DFT results

r2SCAN predicts that an atomically thin sheet of SnGeSb₄Te₈ (space group #10) (1 layer) has a calculated lowest direct bandgap of 0.879 eV.

PBE0@PBE gives an atomically thin sheet of lithium bismuth chloride LiBiCl₄ (space group #12) (1 layer) a calculated lowest direct bandgap of 4.859 eV.

rVV10 gives AlN (space group P-6m2) a calculated lowest direct bandgap of 2.054 eV. In experiments on AlN (F-43m), the smallest direct gap is 5.93 eV (film, spectroscopic ellipsometry).

LDA predicts that rutile tin(IV) oxide has a calculated lowest direct bandgap of 0.285 eV. In the lab, it shows a band gap of 3.7 eV (n-type).

PBE gives Sn₃SeTe₂(101̄0) (space group #164) (11.3 Å film) (remark: doubtful: the gap is so narrow that the bands may be crossed or inverted) a calculated lowest direct bandgap of 0.018 eV.

LDA predicts that Al₂PAs(100) (space group #115) (6.0 Å film) has a calculated lowest direct bandgap of 0.505 eV.

PBEsol gives Al₃PAs₂(112̄0) (space group #156) (5.9 Å film) a calculated lowest direct bandgap of 0.370 eV.

PBE0@PBE gives a sheet of Bi2Te2Se (space group R-3m) (2 layers) a calculated lowest direct bandgap of 1.276 eV. In experiments on Bi2Te2Se (R-3m), the band gap is 0.3 eV (n-type).

r2SCAN predicts that Al5P2As3 (space group Imm2) has a calculated lowest direct bandgap of 1.788 eV.

HSE03 gives Cu2O (space group Pn-3m) a calculated lowest direct bandgap of 1.790 eV. Measurements on it find a band gap of 2.15 eV (cuprite, time-resolved two-photon photoemission).

HSE06@PBE gives the (100) facet of gallium aluminum nitride GaAlN₂ (space group #31) (4.8 Å film) a calculated lowest direct bandgap of 2.770 eV.

HSE06@PBE predicts that the (010) facet of indium gallium nitride InGaN₂ (space group #8) (10.1 Å film) has a calculated lowest direct bandgap of 1.833 eV. As measured, In0.5Ga0.5N (alloy, wurtzite, P63mc) has a band gap of 1.75 eV (film, 295 K, optical absorption).

PBEsol gives SnSiC₂ (space group #186) a calculated lowest direct bandgap of 2.064 eV.

HSE06 predicts that alpha-cristobalite germanium(IV) oxide (space group #92) has a calculated lowest direct bandgap of 5.119 eV. In the lab, GeO2 (rutile, P42/mnm) shows a band gap of 4.68 eV (10 K, optical absorption).

r2SCANh+D4 gives Ga₃AsSb₂(110) (space group #36) (12.4 Å film) a calculated lowest direct bandgap of 1.740 eV.

HSE03 predicts that the (112̄0) facet of lithium aluminum disulfide (LiAlS₂) (space group #156) (7.5 Å film) has a calculated lowest direct bandgap of 3.582 eV.

HSE06@PBE gives the (110) facet of magnesium monoxide (MgO) (6.0 Å film) a calculated lowest direct bandgap of 3.603 eV. When bulk MgO (rock-salt, Fm-3m) is measured, the band gap is 7.8 eV (approximate).

HSE03 gives HgZnSeTe(112̄0) (space group #156) (10.8 Å film) a calculated lowest direct bandgap of 1.417 eV.

PBE0 gives the indium scandium aluminum oxide InScAl₂O₆ (space group #14) a calculated lowest direct bandgap of 4.202 eV.

PBE0@PBE gives an atomically thin sheet of lead(II) selenite (PbSeO₃) (space group #11) (1 layer) a calculated lowest direct bandgap of 5.759 eV. Experimentally, bulk PbSeO3 (P21/m) has a band gap of 3.17 eV.

LDA predicts that the hafnium zirconium selenide Hf₂ZrSe₆ (space group #12) (remark: doubtful: the gap is so narrow that the bands may be crossed or inverted) has a calculated lowest direct bandgap of 0.366 eV.

LDA gives an atomically thin sheet of zirconium tin selenide ZrSn₃Se₈ (space group #164) (2 layers) a calculated lowest direct bandgap of 0.197 eV.

PBE0@PBE gives baddeleyite-type TaNO(001) (5.2 Å film) a calculated lowest direct bandgap of 3.798 eV. In experiments on bulk TaNO (P21/c), the smallest direct gap is 2.67 eV (powder, optical).

HSEsol gives CdPbSeTe(112̄0) (space group #156) (11.6 Å film) a calculated lowest direct bandgap of 2.019 eV.